| compound | symmetry | system | experimental value | method | remark | volume [Å³ per atom] |
|---|---|---|---|---|---|---|
| tetragonal intermetallic CoPt | P4/nmm | - | CoPt (P4/mmm): volume = 13.34 Å³/atom (diffraction) | DFT-LDA | - | 12.6 |
| In2PAs | P3m1 | +1.2% biaxial strain in the (0001) plane | - | SevenNet-0 (machine-learned potential) | - | 28.3 |
| tetragonal intermetallic Mo2Ni4Al3Ga3 | I4/mmm | - | - | r2SCAN+rVV10 | - | 12.8 |
| chalcopyrite CuGaSe2 | I-42d | at 1 gigapascals | CuGaSe2 (I-42d) at ambient pressure: volume = 21.76 Å³/atom (293 K, diffraction) | r²SCAN | - | 21.5 |
| trigonal cadmium zinc telluride CdZn7Te8 | P3m1 | - | - | r2SCAN+D3(BJ) | - | 28.8 |
| rhombohedral tin selenide SnSe2 | R-3m | at 4.5 gigapascals | SnSe2 (P-3m1) at ambient pressure: volume = 25.74 Å³/atom (diffraction) | vdW-DF-cx | - | 24.1 |
| tetragonal silver copper bismuth selenide AgCuBi2Se4 | I-4 | at 4 gigapascals | - | DFT-LDA | - | 26.7 |
| rhombohedral magnesium zinc selenide Mg3ZnSe4 | R-3m | at 10 gigapascals | - | r²SCAN | - | 17.9 |
| tetragonal strontium magnesium oxide SrMgO2 | P4/nmm | - | - | r²SCAN | - | 13.7 |
| tetragonal lanthanum nickel phosphide LaNi2P2 | I4/mmm | at 5 gigapascals | LaNi2P2 (I4/mmm) at ambient pressure: volume = 15.47 Å³/atom (diffraction) | optB88-vdW | - | 15.3 |
| trigonal lithium zirconium selenide LiZrSe2 | P-3m1 | -0.75% uniaxial strain parallel to [0001] | - | TM | - | 19.4 |
| cubic intermetallic TiRhCuGa | F-43m | (111) plane strained biaxially by +2.4% | - | rMS-RPBEl | - | 14.4 |
| tetragonal tin carbide SnC | P42/mnm | - | - | GGA-PBEsol | - | 16.7 |
| MoP | Cmcm | - | MoP (P-6m2): volume = 14.35 Å³/atom (diffraction) | GGA-PBEsol | - | 13.7 |
| tetragonal lanthanum indium telluride La2InTe | P4/mmm | - | - | PET-OMat-S (machine-learned potential) | - | 34.9 |
| tetragonal barium strontium tin nitride BaSr2SnN | P4/mmm | - | - | r2SCAN-L | - | 30.1 |
| Ni2In-type Fe2Ge | - | - | - | HSE12 | doubtful | 13.8 |
| orthorhombic intermetallic ScHgGaAl | Pmmm | - | - | GGA-PBEsol | - | 18.0 |
| rhombohedral silver thallium selenide AgTlSe2 | R-3m | - | AgTlSe2 (P-31m): volume = 28.01 Å³/atom (diffraction) | MACE-MPA-0 (machine-learned potential) | - | 23.8 |
| tetragonal intermetallic NbZn2Al3 | P4/mmm | - | - | GGA-PBEsol | - | 15.7 |
| MgPd2Ga | Cmcm | - | - | r2SCAN+SOC | - | 14.9 |
| γ-GaSe | R3m | - | GaSe (P63/mmc): volume = 24.13 Å³/atom (diffraction) | r2SCAN+D3(BJ) | - | 24.5 |
| CsAcTe2 | P63/mmc | - | - | PET-MAD-S 1.6 (machine-learned potential) | - | 45.5 |
| trigonal Ba2SH2 | P-3m1 | - | - | SevenNet-0 (machine-learned potential) | - | 26.4 |